First-principles data

| Crystal | Symmetry | System | lab value | Theory | Remark | Result |
|---|---|---|---|---|---|---|
| NbSSe | P-6m2 | +3% uniaxial strain along [0001] | - | GFN1-xTB (tight binding) | - | volume 16.5 Å³/atom |
| WZrSeTe3 | P3m1 | - | - | MS2 | - | density of states within about 0.2 eV of the Fermi level 0.294 states/eV per atom |
| Na6Cl5I | Cmmm | - | - | DFT (PBEsol) | - | volume 24.0 Å³/atom |
| Ba3ZrNb2O9 | P-3m1 | - | - | MACE-MPA-0 (machine-learned potential) | - | bulk modulus 150 GPa |
| CaSn | Cmcm | - | a = 4.81, b = 11.54, c = 4.35 Å (base-centered orthorhombic Cmcm, single crystal, single-crystal X-ray diffraction, on the paper's own axes) | DFT (PBE) | - | density 4.286 g/cm³; mean distance to the nearest neighbour 3.111 Å; lattice constant a 4.820 Å; lattice constant b 11.62 Å; lattice constant c 4.395 Å; mean distance from the Sn site to its 2 nearest neighbours 2.960 Å |
| Ni2In2SnSb | P-4m2 | - | - | DFT (PBE) | - | calculated band gap 0.00 eV |
| SiGa | P63/mmc | - | - | DFT (r2SCAN) | - | calculated band gap 0.00 eV |
| Ta2NbN3 | Cm | - | - | DFT (PBE) | - | calculated band gap 0.00 eV |
| YSeH | P-6m2 | +1.5% biaxial strain in the (0001) plane | - | DFT (LDA) | - | mean electron mass 0.27 m_e |
| zirconia | P42/nmc | +1% strain applied along the [110] axis | unstrained ZrO2 (P42/nmc): volume 11.13 Å³/atom (diffraction) | rigid-ion Morse (force field) | doubtful | volume 11.1 Å³/atom |
| Y2ScAlO6 | P-6m2 | at 1.5 GPa | - | PET-OMAD-S (machine-learned potential) | - | volume 12.4 Å³/atom |
| Nb2CAs MAX phase | P63/mmc | -1.5% biaxial strain in the (0001) plane | unstrained Nb2CAs (MAX phase, P63/mmc): a = 3.31, c = 11.9 Å; unstrained Nb2CAs (P63/mmc): density 8.025 g/cm³ (theoretical density from lattice parameters) | DFT (r2SCAN) | - | lattice constant a 3.294 Å; lattice constant c 12.03 Å; density 8.012 g/cm³; mean distance to the nearest neighbour 2.329 Å; shortest distance from As to its first shell of neighbours 2.667 Å; longest distance from As to its first shell of neighbours 2.667 Å |
| beta-NiZn | Pm-3m | - | - | PBE+rVV10L | without LO-TO splitting | top optical phonon 240 cm-1 |
| bismuth oxyselenide | I4/mmm | -0.75% strain applied along the [001] axis | - | DFT (PBE) | - | energy relative to the unstrained cell 0.424 meV/atom; uniaxial stress, positive in tension -0.754 GPa |
| NbW2ReS8 | Pmm2 | - | - | LAK | - | calculated smallest direct gap 1.421 eV |
| Pb3HfTi2O9 | Pm | - | - | DFT (PBEsol) | doubtful | mean distance from the Hf site to its 6 nearest neighbours 2.080 Å |